DFT results

DFT (PBEsol) predicts that Cs4Na3LiSe4 (space group I-42m) has an atomic volume of 31.5 A^3/atom.
DFT (r2SCAN) gives Al₂In₃P₂Sb₃ (space group R3m, No. 160) (-1.5% uniaxial deformation along [1-100]) a lowest zone-centre optic mode frequency (negative when imaginary) of 27.30 cm-1.
MACE-MPA-0 (machine-learned potential) predicts that AgSr₂ (space group Pnnm, No. 58) has a formation energy per atom of -0.17 eV per atom.
PET-MAD-S 1.6 (machine-learned potential) predicts that Pt₄Ti₃ (space group I4/mmm, No. 139) (-0.8% uniaxial deformation along [100]) has a strain energy per atom of 0.114 meV per atom and a σ (uniaxial, tension positive) of -0.267 GPa.
DFT (PBEsol) predicts that Y₃S₂ (space group R-3m, No. 166) has a lowest zone-centre optic mode frequency (negative when imaginary) of 95.50 cm-1.
DFT (r2SCAN) predicts that AgSO₄ (space group I-4, No. 82) has an atomic volume of 13.5 A^3/atom.
DFT (PBEsol) predicts that CuLa2N2 (space group I4/mmm) has a bulk modulus B0 of 114 GPa.
DFT (r2SCAN) gives Bi₂Te₂O₇ (space group C2/m, No. 12) (+2% uniaxial deformation along [100]) a d_max from Te to its first coordination shell of 2.233 Å and an average lateral strain of -0.878 %.
DFT (LDA) gives SnMgAg₂S₃Se (space group Cm, No. 8) a formation energy per atom of -0.54 eV per atom.
revTPSS predicts that Mg₂Ge (space group P4/nmm, No. 129) (remark: doubtful: it includes the strain energy of another functional's geometry) has a structural energy difference relative to the Fm-3m form of 59.13 meV per atom.
hybrid DFT (HSE06) predicts that Al₄AsTe₃ (space group I4/mmm, No. 139) has an electronic density of states near the Fermi level (within about 0.2 eV) of 0.288 states/eV per atom.
rev-vdW-DF2+U gives chalcopyrite ZnGeP₂ (space group I-42d, No. 122) a computed E_gap of 1.17 eV. When it is measured, the band gap is 2.0 eV (single crystal, absorption edge and electroreflectance).
DFT (r2SCAN) gives AgTlSe (space group P4/nmm, No. 129) a formation energy per atom of -0.31 eV per atom. In the lab, AgTlSe (phase not stated) shows a formation enthalpy of -74.3 kJ/mol (298 K, EMF).
DD-RSH-CAM predicts that LiRuF6 (space group P312) has a computed E_gap of 7.70 eV.
DFT (LDA) gives ZrRb₂Cl₂Br₄ (space group C2/m, No. 12) (+2% [010] uniaxial strain, lateral dimensions fixed) a computed minimum direct energy gap of 2.802 eV.
PET-OMAD-S (machine-learned potential) predicts that ordered HgS₀.₂Te₀.₈ (space group Imm2, No. 44) has a formation energy per atom of -0.13 eV per atom.
PET-OMat-S (machine-learned potential) gives BiGa₂SbS₄ (space group P2, No. 3) (remark: doubtful: the cell and its end members may not have kept one structure) an energy relative to the composition-weighted average of GaBiS₂ and GaSbS₂ in their P2/c forms of -3.125 meV per atom.
DFT (r2SCAN) predicts that Ge4C (space group R3m) (+3% biaxial strain in the (0001) plane, other dimensions held) (remark: without LO-TO splitting) has a highest optical phonon frequency at Γ of 620 cm-1.
DFT (r2SCAN) predicts that Zn₂HgCdS₄ (space group Cm, No. 8) (+0.75% uniaxial deformation along [010]) has an atomic volume of 22.5 A^3/atom.
hybrid DFT (HSE06) predicts that FeSi-type AlPd has a computed E_gap of 0.00 eV.
r2SCAN+D3(BJ) predicts that BiAsSe₃ (space group R3m, No. 160) (pressurized to 2 GPa) has an atomic volume of 24.6 A^3/atom.
DFT (LDA) predicts that BaSiF6 (space group R-3m) (+3% uniaxial strain along [0001], other dimensions held) (remark: without LO-TO splitting) has a highest optical phonon frequency at Γ of 720 cm-1.
r2SCAN+D3(BJ) predicts that HgSbP (space group Cm) (+0.8% uniaxial strain along [010]) has a lowest zone-centre optic mode frequency (negative when imaginary) of 26.29 cm-1.
r2SCAN+rVV10 predicts that WNbTe₄ (space group P2/m, No. 10) has a lowest zone-centre optic mode frequency (negative when imaginary) of -40.90 cm-1.
r2SCAN+D3(BJ) predicts that Al₂Cd₂Se₅ (space group P-3m1, No. 164) has an atomic volume of 24.3 A^3/atom.
PET-MAD-S 1.6 (machine-learned potential) gives AlB₃P₂Sb₂ (space group Cmm2, No. 35) (pressurized to 12 GPa) (remark: without LO-TO splitting) a highest optical phonon frequency at Γ of 698 cm-1.
mBEEF predicts that IrVSi (space group F-43m, No. 216) has a formation energy per atom of -0.68 eV per atom.
DFT (LDA) predicts that Zn₂PdZr₃ (space group P4/mmm, No. 123) has an atomic volume of 17.3 A^3/atom.
HSE06+D3(BJ) gives ordered GaTe₀.₇₅Se₀.₂₅ (space group P3m1, No. 156) (pressurized to 3 GPa) an atomic volume of 25.6 A^3/atom.
DFT (PBEsol) predicts that VW₂Si₂Ge (space group Cmmm, No. 65) has a formation energy per atom of 0.06 eV per atom.
PBEsol+SOC predicts that Ac2SeSBr2 (space group P-4m2) (+1.5% biaxial strain in the (001) plane) has a strain energy per atom of 4.382 meV per atom and an average in-plane normal stress (+ tensile, − compressive) of 1.505 GPa.
PET-OMAD-S (machine-learned potential) gives MoSi2-type FeAl2 (space group I4/mmm) an elastic stiffness constant C44 of 148.4 GPa, a highest phonon frequency at q = 0 for the cell used in the calculation of 449.4 cm-1, a Hill-averaged Poisson ratio of 0.236, a polycrystalline longitudinal sound velocity of 7.477 km s⁻¹, a polycrystalline transverse sound velocity of 4.392 km s⁻¹ and an elastic Debye temperature θD of 625.5 K.